Simulation summary

compound	symmetry	method	V_MLIP (MLIP-relaxed geometry, not DFT-relaxed) [A^3/atom]	MLIP formation energy (MLIP-relaxed structure, no DFT relaxation) [eV atom⁻¹]	MLIP energy above competing phases (MLIP-relaxed structure, no DFT relaxation) [meV atom⁻¹]	measured
VN	P63/mmc	a learned potential, on a structure that the potential relaxed and DFT didn't	8.60	-1.039	157	VN (Fm-3m): volume 8.77 Å³/atom (diffraction), formation enthalpy -52 kcal/mol (298 K)
BiLuO3	P21/m	a learned potential, on a structure that the potential relaxed and DFT didn't	13.81	-2.548	46	-